compound; symmetry; system; experiment; functional; result
monoclinic TeAsBr; C2/m; -; -; r2SCAN+D3(BJ); calculated smallest valence-to-conduction band gap at the same k-point 1.140 eV
BaAl2TiO6; R-3; on the lattice of BaAl2HfO6; -; HSE06 hybrid DFT; "calculated smallest valence-to-conduction band gap at the same k-point 4.782 eV; median ħω of optical transitions 10.15 eV"
Cu2ZnHfS4; P-42m; -; -; HSE06 hybrid DFT; calculated smallest valence-to-conduction band gap at the same k-point 2.335 eV
monoclinic Ca3Al2P4; C2/c; -; -; HSE06 hybrid DFT; calculated smallest valence-to-conduction band gap at the same k-point 1.938 eV
monoclinic C6HI2N3O6; C2; at 1.5 GPa; -; HSE06+D3; calculated smallest valence-to-conduction band gap at the same k-point 2.830 eV
tetragonal NaPb2GaO4; I-42m; -; -; DFT (PBEsol); calculated smallest valence-to-conduction band gap at the same k-point 1.206 eV
trigonal BeZn2Se2Te; P3m1; ε_biax = +1.5% in the (10-10) plane; -; r2SCAN meta-GGA; calculated smallest valence-to-conduction band gap at the same k-point 1.044 eV
tetragonal PbPtO4; I4_1md; -; -; HSE06 hybrid DFT; calculated smallest valence-to-conduction band gap at the same k-point 2.097 eV
tetragonal Rb2SnH5F; I4mm; -; -; SOGGA11-X; "calculated smallest valence-to-conduction band gap at the same k-point 4.747 eV; median ħω of optical transitions 10.44 eV"
α-CF4; C2/c; at 1 GPa; -; DSH; calculated smallest valence-to-conduction band gap at the same k-point 17.62 eV
YTaN2O; Ima2; -; YTaN2O (alloy, Pnma): band gap 2.1 eV (diffuse reflectance); DD-r2SCANH; calculated smallest valence-to-conduction band gap at the same k-point 2.232 eV
orthorhombic Tl2MgFCl3; Immm; -; -; vdW-DF2; calculated smallest valence-to-conduction band gap at the same k-point 2.910 eV